| Crystal | Space group | Functional | Result | experiment |
|---|---|---|---|---|
| cesium thallium calcium chloride Cs₂Tl₂CaCl₆ | C2/m, no. 12 | r2SCAN+rVV10 | mean electron mass 0.99 electron masses | - |
| zirconium indium silicide Zr₄InSi | P4/mcc, no. 124 | r2SCAN | resistivity times mean free path along worst axis 18.9 ×10⁻¹⁶ Ω m² | - |
| intermetallic YMgRh₂ | P4/mmm, no. 123 | r2SCAN | width of hyperbolic range 0.00 eV; mean interband ε2 from 800 to 2500 nm 35 | - |
| K₂MoOS₃ | Pnma, no. 62 | r2SCAN+rVV10 shifted to the HSE06 gap | refractive index at 589 nm (along a) 2.56; refractive index at 589 nm (along b) 2.62; refractive index at 589 nm (along c) 2.15 | - |
| gadolinium zinc nitride GdZn₃N₃ | P6₃/mmc, no. 194 | r2SCAN | energy above hull 0.0 meV/atom; cohesive energy 3.83 eV/atom; density 7.49 g/cm³ | - |
| intermetallic Ca₈Ag₂Ga | Cm, no. 8 | r2SCAN | calculated band gap 0.00 eV | - |
| intermetallic LaV₄Fe₈ | I4/mmm, no. 139 | r2SCAN | plasma frequency 2.28 eV; rms Fermi velocity 2.54 ×10⁵ m/s; resistivity times mean free path 26.4 ×10⁻¹⁶ Ω m²; lowest plasma frequency 2.07 eV; highest plasma frequency 2.65 eV; resistivity times mean free path along best axis 22.0 ×10⁻¹⁶ Ω m² | - |
| rhombohedral Cr2S3 | R-3 | GW (G0W0 from r2SCAN) | calculated band gap 1.43 eV | band gap 0.98 eV (powder, UV-Vis absorption) |
| In4Bi3 | R-3 | r2SCAN+rVV10 | bulk modulus 42 GPa | - |
| Fe₇(HPO₄)₄(PO₄)₂ | P-1, no. 2 | r2SCAN+U shifted to the HSE06 gap | refractive index at 589 nm (at 52° from a) 1.71; refractive index at 589 nm (at 42° from a) 1.71; refractive index at 589 nm (at 25° from c) 1.76 | - |
| intermetallic Y₃Zn₂In₃ | Cmcm, no. 63 | r2SCAN | net moment 0.11 μB per atom | - |
| Rb₂NpI₄Br₂ | C2/m, no. 12 | HSE06 | calculated least direct gap 2.37 eV | - |
| intermetallic Zr₄CuAu | P4/mmm, no. 123 | r2SCAN | nearest neighbours (Zr–Cu) 2.86 Å; nearest neighbours (Zr–Au) 2.98 Å | - |
| Mg(NO₃)₂ | Pca2₁, no. 29 | r2SCAN shifted to the HSE06 gap | onset of direct absorption at 1 per μm 5.76 eV; calculated onset above band gap 0.05 eV; onset of direct absorption at 10 per μm 6.45 eV; direct absorption at 589 nm 0.00 per μm; efficiency of an ideal solar cell 0.5 μm thick by direct absorption 0.0 % | - |
| Zr3NiAu2Al3 | P-62m | r2SCAN | states at Fermi level with spin-orbit coupling 0.38 per eV per atom | - |
| cesium lithium ruthenium iodide Cs₂LiRuI₆ | P-3m1, no. 164 | r2SCAN+rVV10 shifted to the HSE06 gap | refractive index at long wavelengths 2.13; electronic permittivity 4.54; refractive index at 589 nm 2.29; birefringence at long wavelengths 0.040; birefringence at 589 nm 0.184; onset of direct absorption at 1 per μm 1.89 eV | - |